Calculated properties

## Cu3Ga3Al in P-3m1
GGA-PBEsol results
atomic volume: 15.0 Å³/atom

## YAgMgTe3 in R3m
r2SCANh results
net magnetic moment μ: 0.00 μB/atom

## KHgZnF6 in F-43m
r²SCAN results
formation energy: -2.10 eV/atom

## (0001) SmNiP surface in P6_3/mmc, without spin polarization
r²SCAN results
electron work function: 2.41 eV

## Ru3In2Sb5 in I4/mmm
r2SCAN+rVV10 results
density ρ: 9.18 g/cm3
crystal binding energy relative to isolated atoms: 4.14 eV/atom
density of states at the Fermi energy: 0.134 per eV per atom

## Cr2TiV2O10 in Pc
r2SCAN+U results
bulk modulus K: 188 GPa

## (20-1) Ta2PdSe6 surface in C2/m
r2SCAN+rVV10 results
electron work function: 5.25 eV

## Na4InGa3Bi2Sb14 in Pm
r2SCAN+rVV10 results
atomic volume: 31.0 Å³/atom

## ScHf2ZrC3N in R3m, spin-orbit: if heavy
the Boltzmann equation for a metal (on r2SCAN's electron-phonon coupling, with PBEsol's spin-orbit correction) results
phonon contribution to the electrical resistivity at room temperature: 25.53 uOhm cm
electrical resistivity due to phonon scattering at room temperature in the direction of highest conductivity (r²SCAN plus any spin-orbit coupling correction): 23.58 uOhm cm
r2SCAN electrical resistivity anisotropy ratio (max/min, including any SOC correction): 1.30
electron mean free path λ at room temperature (r2SCAN, with any SOC correction): 14.1 nm
r2SCAN Drude scattering time τ of electrons at room temperature, including any SOC correction: 21.3 fs
electrical resistivity of a square nanowire 8 nm wide at room temperature (r2SCAN, with any SOC correction): 62.1 uOhm cm

## Pt2Cu5Ge in Pbam
r²SCAN results
net magnetic moment μ: 0.00 μB/atom

## Hf2W6Be6SiC12 in C2/m
HSE results
net magnetic moment μ: 0.00 μB/atom

## Pd6Ag2P in Fm-3m
r²SCAN results
net magnetic moment μ: 0.00 μB/atom

## Gd4Ti3O12 in P-1
r²SCAN results
bulk modulus K: 182 GPa

## B1 PbS
r²SCAN results
atomic volume: 26.6 Å³/atom
experiment: volume 25.91 Å³/atom (150 K, diffraction)

## In4SeS3 in Pm
HSE results
calculated min. direct gap: 2.28 eV

## OsPtP4 in P2_1/c
r²SCAN results
bulk modulus K: 189 GPa